Computed values

Hg3P2 (mercuric phosphide) (Pn-3m)
functional: PBEsol
average volume per atom: 24 A^3/atom

trigonal antimony(III) iodide, +1% equibiaxial strain in (0001)
functional: HSE06@PBE
theoretical direct gap Eg,dir: 2.557 eV
lab value: unstrained SbI3 (R-3): band gap 2.3 eV

Ga4TeSe2S (Cm), -1.2% equibiaxial strain in (001)
functional: HSE06@PBE
theoretical direct gap Eg,dir: 1.270 eV

WMoSe2Te2 (P-6m2)
functional: r2SCAN+D3(BJ)
average volume per atom: 23 A^3/atom

Hg2STe (P-4m2), uniaxial strain ∥ [001]: +1.5%
functional: PBEsol
theoretical VBM–CBM gap: 0.0 eV

CSiO4 (P21)
functional: PBEsol
average volume per atom: 10 A^3/atom

SnO (tin(II) oxide), 2D sheet, uniaxially strained by +1.2% along a shortest lattice vector
functional: PBE
E_strain: -0.028 meV per atom
uniaxial membrane stress (negative in compression): -0.022 N/m

Al4P3As (Amm2), in the unit cell of Ga4P3As
functional: PBE
εs: 11

RbLiMnO2 (C2/m)
functional: r²SCAN
largest on-site spin moment: 4.300 Bohr magnetons

In3GaP4 (P-4m2), -1.6% equibiaxial strain in (001)
functional: PBE+D3
E_strain: 4.063 meV per atom
mean in-plane stress σ∥ (positive = tensile): -1.578 GPa

GeSe (germanium(II) selenide), 2D sheet
functional: RPBE
ionization potential (IP): 4.1 eV

SiC (R3m), at 9 GPa
functional: Tersoff (force field)
remark: doubtful: it relaxed to a cell whose proportions differ from the given one's by over 8%
average volume per atom: 10 A^3/atom
lab value: SiC (P3m1) at ambient pressure: volume 10.34 Å³/atom (diffraction)